compound & symmetry & system & functional & mean atomic volume [A^3/atom] & expt. \\
\hline
Cs2Cd2SPo2 & C2/m & - & DFT-r2SCAN & 39.9 & - \\
AgAlSiSe4 & I-4 & - & DFT (LDA) & 23.8 & - \\
Mg9InSi2 & P4/mmm & - & SG4 & 19.9 & - \\
BaNiSn2 & R-3m & - & DFT (LDA) & 25.4 & - \\
AgHTe & P2_1/m & - & DFT-r2SCAN & 21.6 & - \\
MgCd2S2Se & I-4m2 & - & PET-OMAD-S (machine-learned potential) & 25.0 & - \\
MoPtCu & P-6m2 & - & DFT-PBEsol & 13.9 & - \\
LaCo2B2 & I4/mmm & -3% (001) biaxial strain & DFT (LDA) & 12.2 & - \\
ordered Ga0.4Al0.6P0.8As0.2 & Imm2 & - & DFT-r2SCAN & 20.9 & - \\
AgAuI2 & C2/m & - & B1WC & 31.9 & - \\
IrPt2Al2 & P-3m1 & at p = 10 GPa & sX-LDA & 13.8 & - \\
ordered Mg0.5Zn0.5O & P4/mmm & at p = 10 GPa & DFT-r2SCAN & 9.1 & - \\
K2HgTe & Fm-3m & - & DFT-HSE06 & 36.8 & - \\
ordered SrNiRuSi1.5Ge0.5 & C2 & +0.75% (001) biaxial strain & DFT-r2SCAN & 17.9 & - \\
Ti2ZnN & P63/mmc & +2.4% uniaxial strain along [1-100] & MACE-MPA-0 (machine-learned potential) & 13.6 & - \\
ordered Mg0.75Zn0.25S & Cmmm & - & r2SCAN-L & 17.0 & - \\
B2 ZnY & - & - & DFT (LDA) & 21.0 & volume 22.56 Å³/atom (diffraction) \\
ordered Mg0.25Hg0.75Se0.25Te0.75 & R3m & -0.8% (0001) biaxial strain & r2SCAN+D3(BJ)-ATM & 32.8 & - \\
In3AlAs2Sb2 & P3m1 & -1% uniaxial strain along [0001] & GAM & 32.6 & - \\
RbCuS & P6_3/mmc & - & PET-OMat-S (machine-learned potential) & 23.8 & - \\
YInS3 & Pnma & - & mBEEF & 22.4 & - \\
W2AlC & P63/mmc & - & r2SCAN+D3(BJ) & 12.9 & - \\
YTi2Al4 & I4/mmm & - & DFT-r2SCAN & 18.3 & - \\
TaGa & Cmcm & - & MACE-MPA-0 (machine-learned potential) & 16.3 & - \\